First-principles data

Ba3Pt2Bi2I in R-3m
functional: r²SCAN+rVV10
volume: 34.3 A^3/atom

LiBH3 in Pa-3
functional: r2SCAN
volume: 7.2 A^3/atom

NiGe3P4 in P-43m
functional: r²SCAN+rVV10
volume: 18.7 A^3/atom

Ni3CdSnS2 in R-3m
functional: r2SCAN
volume: 16.0 A^3/atom

Mg3NiPt2Sn3 in I-4m2
functional: r2SCAN
volume: 20.1 A^3/atom

Sr2Hg in I4/mmm
functional: r2SCAN
volume: 38.9 A^3/atom

PaRuSn in Pnma
functional: PBEsol
volume: 20.7 A^3/atom

Na2CO3 in C2/c
functional: r2SCAN
volume: 11.2 A^3/atom
expt.: Na2CO3 (C2/m): volume 11.56 Å³/atom (295 K, diffraction)

gallium germanium telluride (GaGeTe) in P-3m1
functional: r²SCAN+rVV10
volume: 27.6 A^3/atom

NaPd3H4 in P-43m
functional: r2SCAN
volume: 10.0 A^3/atom

gallium orthoarsenate (GaAsO4) in Cmcm
functional: HSE06
volume: 11.3 A^3/atom
expt.: GaAsO4 (P3121): volume 13.63 Å³/atom (293 K, diffraction)

thallium(I) fluoride (TlF) in Cmcm
functional: r²SCAN+rVV10
volume: 21.8 A^3/atom
expt.: TlF (Pma2): volume 20.52 Å³/atom (diffraction)

Tl3AgTe2 in P21/c
functional: r²SCAN+rVV10
volume: 30.6 A^3/atom
expt.: volume 30.15 Å³/atom (diffraction)

TlSH in P21/m
functional: r²SCAN+rVV10
volume: 20.6 A^3/atom

BeSc2S4 in Fd-3m
functional: r2SCAN
volume: 19.0 A^3/atom

Th2AgSi3 in P-6m2
functional: r2SCAN
volume: 21.4 A^3/atom

In2Te in P-3m1
functional: r²SCAN+rVV10
volume: 30.1 A^3/atom

CsNa2Sb in Fm-3m
functional: r²SCAN+rVV10
volume: 32.0 A^3/atom

TbSc4S5 in P63/mmc
functional: r2SCAN
volume: 18.6 A^3/atom

LuCo3O6 in Pnma
functional: r2SCAN
volume: 9.4 A^3/atom

ScRhP in Pnma
functional: r²SCAN+rVV10
volume: 15.0 A^3/atom

HfCo2B2 in I4/mmm
functional: r2SCAN
volume: 10.0 A^3/atom

(C3H7N6)2Cl2·H2O in Cmc21
functional: r²SCAN+D4
volume: 9.4 A^3/atom
expt.: volume 9.78 Å³/atom (210 K, diffraction)

ZrPtP in Pnma
functional: PBEsol
volume: 15.7 A^3/atom